First-principles data

compound	symmetry	system	theory	remark	result	measured
Ag$_{2}$Lu$_{5}$Sb	I4/mcm	(001)-oriented surface	r2SCAN+rVV10	-	vacuum work function 3.81 eV	-
OsScLaBaSiO$_{3}$	P4/nmm	-	r²SCAN	-	density 7.30 g cm⁻³; energy relative to the most stable decomposition products -2 meV atom⁻¹; E$_{coh}$ per atom 6.51 eV atom⁻¹; density of states at the Fermi level 0.13 per eV per atom	-
Ba2La2Bi3	R-3m	-	r2SCAN+rVV10	-	layer exfoliation energy 34.1 meV Å⁻²; E$_{exf}$ (no vdW term) 27.5 meV Å⁻²	-
Mn$_{2}$La$_{2}$Ca$_{2}$O$_{9}$	P321	-	HSE06	-	calculated E$_{g}$ (direct) 4.18 eV; energy relative to the most stable decomposition products 21 meV atom⁻¹	-
Bi$_{18}$GdSb$_{5}$Se$_{36}$	Pm	-	r2SCAN+rVV10	-	ΔE$_{f}$ -0.45 eV atom⁻¹	-
Sc6Sb2N5	P63/mmc	(0001) surface	r2SCAN+rVV10	-	surface energy per unit area 0.17 J m⁻²	-
AlMgLuCaLi$_{2}$N$_{4}$	P2$_{1}$/m	-	HSE06	-	calculated band gap 3.00 eV	-
ReIr3	P63/mmc	-	r²SCAN	-	modulus of elasticity in shear 173 GPa; modulus of elasticity 454 GPa	-
Zn$_{3}$Pt$_{4}$Ge$_{4}$	R-3m	-	r²SCAN	-	net spin moment 0.00 μB/atom	-
BeSi4O9	C2	-	HSEsol	-	ΔE$_{f}$ -2.97 eV atom⁻¹	-
lanthanum rhodate (LaRhO$_{3}$)	Cmcm	-	HSE06	-	average volume per atom 12.2 A^3/atom	LaRhO3 (Pnma): volume 12.43 Å³/atom (294 K, diffraction)
barium zincate (BaZnO$_{2}$)	P3$_{1}$21	element: O, temperature: 1200, vacancies: 2	PET-MAD corrected by r2SCAN+U, by classical dynamics	-	base-10 logarithm of the oxygen tracer diffusivity D* (or its upper bound) at 1200 K and 2% vacancies on the O sublattice, by MD using a DFT-corrected machine-learning potential -7.47 cm²/s; log O-ion conductivity (or upper bound) at 1200 K with 2% O vacancies -2.30 log₁₀ of S/cm; activation energy for O diffusion with 2% O vacancies from MD with a DFT-corrected potential 0.90 eV	-
Sr$_{6}$Mo$_{5}$O$_{24}$As	P-1	-	HSE06	-	calculated band gap 1.72 eV	-
SnScNaO$_{4}$	Pmc2$_{1}$	-	LDA	-	average volume per atom 11.5 A^3/atom	-
Al$_{5}$GeP$_{4}$	I-4	(112)-oriented surface	PBEsol	-	surface energy per unit area 0.85 J m⁻²	-
ordered Mg$_{0.9375}$Zn$_{0.0625}$S	I-43m	-	DD-r2SCANH with spin-orbit coupling	-	calculated band gap 5.52 eV	-
Ga2(SeO4)3	R-3	-	r²SCAN	-	net spin moment 0.00 μB/atom	-
GaInS$_{3}$	R3m	-	r2SCAN+rVV10	-	calculated band gap 1.46 eV	GaInS3 (P61): band gap 2.73 eV (imaging spectroscopic ellipsometry)
Ni$_{16}$Ge$_{4}$Si$_{4}$C	Cm	spin polarisation off	r²SCAN	-	average volume per atom 11.1 A^3/atom	-
Ga2Te3	P61	-	r2SCAN+rVV10	-	ΔE$_{f}$ -0.37 eV atom⁻¹	Ga2Te3 (α, F-43m): formation enthalpy -239 kJ/mol, or -0.495 eV/atom
rock-salt yttrium mononitride	-	hydrogen interstitial	r²SCAN	-	excess volume of the cell with one added H atom over the pristine cell 2.3 Å³; ΔM$_{tot}$ of the cell on adding one H atom 0.00 Bohr magnetons	-
Ni3GaSi5	C2/c	-	r²SCAN	-	average volume per atom 13.2 A^3/atom	-
ordered GaSe$_{0.5}$S$_{0.5}$	R3m	-	r²SCAN	-	bulk elastic modulus 24 GPa	-
IrInSi3P4	P1	(110) surface	r²SCAN	may be polar	surface energy per unit area 1.31 J m⁻²	-
Mo$_{3}$Si$_{4}$	I4/mmm	(110)-oriented surface	PET-MAD, on structures that it relaxed and DFT didn't	on (110), next to Mo	ΔE‡(H$_{2}$O* dissociation, MLIP//MLIP) 0.82 eV; transition-state energy for H$_{2}$O dissociation (MLIP energies and geometries) -0.15 eV; MLIP energy of adjacent coadsorbed H$_{2}$O fragments (MLIP-relaxed structures) -1.44 eV	-
InCN$_{2}$F	Cmmm	-	r²SCAN	-	net spin moment 0.00 μB/atom	-
FeCoBe2	I4/mmm	(100) surface	r²SCAN	-	surface energy per unit area 2.52 J m⁻²	-
Co$_{4}$B$_{6}$O$_{13}$	I-43m	-	HSE06	-	average volume per atom 9.1 A^3/atom	volume 9.11 Å³/atom (diffraction)
WTi$_{4}$Ge$_{3}$	I4/mcm	(211)-oriented surface	r²SCAN	-	surface energy per unit area 2.12 J m⁻²	-
Pt3In2	P63/mmc	neutral Pt vacancy, Pt-rich	r²SCAN	-	energy of formation 1.51 eV	-
Ag2CdGeS4	Pmn21	(010) surface	the study of adsorption in HSE06+D4 (starting from r2SCAN's structures)	-	E$_{ads}$ of CO (HSE06+D4) -0.33 eV	-
Sn$_{2}$Hf$_{4}$NaB$_{6}$	P-3m1	-	r²SCAN	-	ΔE$_{f}$ -0.81 eV atom⁻¹	-